First-principles data

PBEsol on HSE06 bands + spin-orbit coupling predicts that Si3Ge2Sn (I-4m2) (-2.4% uniaxial strain along [001]) (remark: doubtful) has a directionally averaged electron mobility at 300 K of 771.3 cm2/V·s, a longitudinal electron mobility (parallel to stress, 300 K) of 116.5 cm2/V·s and a μn (⊥ stress, avg., 300 K) of 1099 cm2/V·s.
PBEsol on HSE06 bands + spin-orbit coupling gives zinc-blende GaSb (F-43m) (+1.5% shear strain between [110] and [001]) a directionally averaged electron mobility at 300 K of 45320 cm2/V·s and a p-type carrier mobility at 300 K (orientational average) of 1682 cm2/V·s. In the lab, unstrained GaSb (F-43m) shows an electron mobility of 5000 cm²/(V s) (295 K). In the lab, unstrained GaSb (zinc blende, F-43m) shows a hole mobility of 0.085 m²/(V s) (298 K).
PBEsol on HSE06 bands + spin-orbit coupling predicts that KBeP (No. 187) has a directionally averaged electron mobility at 300 K of 75.03 cm2/V·s, an electron mobility in the ab plane at 300 K of 87.37 cm2/V·s, a 300 K electron mobility along the crystallographic c-axis of 50.34 cm2/V·s, a p-type carrier mobility at 300 K (orientational average) of 32.28 cm2/V·s, a hole mobility within the (001) plane at 300 K of 47.37 cm2/V·s and a c-axis hole mobility at 300 K of 2.102 cm2/V·s.
PBEsol on HSE06 bands + spin-orbit coupling predicts that CaSr₂Sb₂ (No. 164) has a directionally averaged electron mobility at 300 K of 98.90 cm2/V·s, an electron mobility in the ab plane at 300 K of 93.28 cm2/V·s, a 300 K electron mobility along the crystallographic c-axis of 110.2 cm2/V·s, a p-type carrier mobility at 300 K (orientational average) of 84.57 cm2/V·s, a hole mobility within the (001) plane at 300 K of 39.20 cm2/V·s and a c-axis hole mobility at 300 K of 175.3 cm2/V·s.
PBEsol on HSE06 bands + spin-orbit coupling predicts that ordered Sc₀.₅In₀.₅N (No. 129) ((001) in-plane biaxial strain of -0.75%) (remark: doubtful) has a directionally averaged electron mobility at 300 K of 250.6 cm2/V·s, an average electron mobility μe parallel to the strain plane at 300 K of 375.9 cm2/V·s, a p-type carrier mobility at 300 K (orientational average) of 112.3 cm2/V·s and an in-plane averaged hole mobility μh (strained plane, T = 300 K) of 168.2 cm2/V·s.
PBEsol on HSE06 bands + spin-orbit coupling gives RbLiCdO₂ (No. 156) a directionally averaged electron mobility at 300 K of 90.06 cm2/V·s, an electron mobility in the ab plane at 300 K of 93.00 cm2/V·s and a 300 K electron mobility along the crystallographic c-axis of 84.19 cm2/V·s.
PBEsol on HSE06 bands + spin-orbit coupling predicts that Mg2SeTe (R3m) has a directionally averaged electron mobility at 300 K of 320.9 cm2/V·s, an electron mobility in the ab plane at 300 K of 313.1 cm2/V·s, a 300 K electron mobility along the crystallographic c-axis of 336.4 cm2/V·s, an average electron mobility μe parallel to the strain plane at 300 K of 313.1 cm2/V·s, a cross-plane electron mobility (normal to the strained plane, 300 K) of 336.4 cm2/V·s and a p-type carrier mobility at 300 K (orientational average) of 36.63 cm2/V·s.
PBEsol on HSE06 bands + spin-orbit coupling predicts that zinc-blende CdSe (F-43m) (+1% uniaxial strain along [110]) has a directionally averaged electron mobility at 300 K of 765.6 cm2/V·s, a longitudinal electron mobility (parallel to stress, 300 K) of 767.9 cm2/V·s, a μn (⊥ stress, avg., 300 K) of 764.5 cm2/V·s, a p-type carrier mobility at 300 K (orientational average) of 48.52 cm2/V·s, a longitudinal hole mobility μh (along the stress, T = 300 K) of 39.17 cm2/V·s and a mean hole mobility transverse to the applied stress at 300 K of 53.20 cm2/V·s. As measured, unstrained CdSe (zincblende, F-43m) has a hole mobility of 10 cm²/(V s) (intrinsic). As measured, unstrained CdSe (β, F-43m) has an electron mobility of 500 cm²/(V s) (single crystal, 300 K, largest measured, nearly pure).
PBEsol on HSE06 bands + spin-orbit coupling predicts that wurtsalt ZnZrN₂ (No. 156) (P = 2.5 GPa) has a directionally averaged electron mobility at 300 K of 12.21 cm2/V·s, an electron mobility in the ab plane at 300 K of 17.32 cm2/V·s, a 300 K electron mobility along the crystallographic c-axis of 1.975 cm2/V·s, a p-type carrier mobility at 300 K (orientational average) of 115.3 cm2/V·s, a hole mobility within the (001) plane at 300 K of 143.9 cm2/V·s and a c-axis hole mobility at 300 K of 58.31 cm2/V·s.
PBEsol on HSE06 bands + spin-orbit coupling gives ordered Mg₀.₅Zn₀.₅Se (No. 115) (P = 3 GPa) a directionally averaged electron mobility at 300 K of 486.2 cm2/V·s, an electron mobility in the ab plane at 300 K of 490.9 cm2/V·s, a 300 K electron mobility along the crystallographic c-axis of 476.8 cm2/V·s, a p-type carrier mobility at 300 K (orientational average) of 36.58 cm2/V·s, a hole mobility within the (001) plane at 300 K of 37.41 cm2/V·s and a c-axis hole mobility at 300 K of 34.92 cm2/V·s.
PBEsol on HSE06 bands + spin-orbit coupling predicts that ordered Ge₀.₅Si₀.₅C (No. 160) (remark: doubtful) has a directionally averaged electron mobility at 300 K of 888.0 cm2/V·s, an electron mobility in the ab plane at 300 K of 786.5 cm2/V·s, a 300 K electron mobility along the crystallographic c-axis of 1091 cm2/V·s, a p-type carrier mobility at 300 K (orientational average) of 325.7 cm2/V·s, a hole mobility within the (001) plane at 300 K of 463.0 cm2/V·s and a c-axis hole mobility at 300 K of 51.15 cm2/V·s.
PBEsol on HSE06 bands + spin-orbit coupling predicts that BaGeP₂ (No. 122) has a directionally averaged electron mobility at 300 K of 131.3 cm2/V·s, an electron mobility in the ab plane at 300 K of 144.3 cm2/V·s, a p-type carrier mobility at 300 K (orientational average) of 129.7 cm2/V·s, a hole mobility within the (001) plane at 300 K of 113.0 cm2/V·s and a c-axis hole mobility at 300 K of 163.3 cm2/V·s.
PBEsol on HSE06 bands + spin-orbit coupling gives ordered Hf₀.₅Zr₀.₅S₂ (No. 164) a directionally averaged electron mobility at 300 K of 19.16 cm2/V·s, an electron mobility in the ab plane at 300 K of 26.86 cm2/V·s, a 300 K electron mobility along the crystallographic c-axis of 3.765 cm2/V·s, an average electron mobility μe parallel to the strain plane at 300 K of 26.86 cm2/V·s, a cross-plane electron mobility (normal to the strained plane, 300 K) of 3.765 cm2/V·s and a p-type carrier mobility at 300 K (orientational average) of 24.33 cm2/V·s.
PBEsol on HSE06 bands + spin-orbit coupling gives Zn₂OS (No. 122) ((100) in-plane biaxial strain of -1.2%) a directionally averaged electron mobility at 300 K of 402.4 cm2/V·s, an average electron mobility μe parallel to the strain plane at 300 K of 404.0 cm2/V·s, a cross-plane electron mobility (normal to the strained plane, 300 K) of 399.4 cm2/V·s, a p-type carrier mobility at 300 K (orientational average) of 19.66 cm2/V·s, an in-plane averaged hole mobility μh (strained plane, T = 300 K) of 24.59 cm2/V·s and an out-of-plane hole mobility at 300 K (normal to the strain plane) of 9.796 cm2/V·s.
PBEsol on HSE06 bands + spin-orbit coupling predicts that ordered CaGe₀.₅Si₀.₅N₂ (No. 82) has a directionally averaged electron mobility at 300 K of 118.1 cm2/V·s, an electron mobility in the ab plane at 300 K of 126.8 cm2/V·s and a 300 K electron mobility along the crystallographic c-axis of 100.8 cm2/V·s.
PBEsol on HSE06 bands + spin-orbit coupling predicts that ordered Sc₀.₅In₀.₂₅Al₀.₂₅N (No. 6) ((010) in-plane biaxial strain of +1%) has a directionally averaged electron mobility at 300 K of 426.0 cm2/V·s, an average electron mobility μe parallel to the strain plane at 300 K of 373.8 cm2/V·s, a cross-plane electron mobility (normal to the strained plane, 300 K) of 530.4 cm2/V·s, a p-type carrier mobility at 300 K (orientational average) of 10.67 cm2/V·s, an in-plane averaged hole mobility μh (strained plane, T = 300 K) of 14.84 cm2/V·s and an out-of-plane hole mobility at 300 K (normal to the strain plane) of 2.346 cm2/V·s.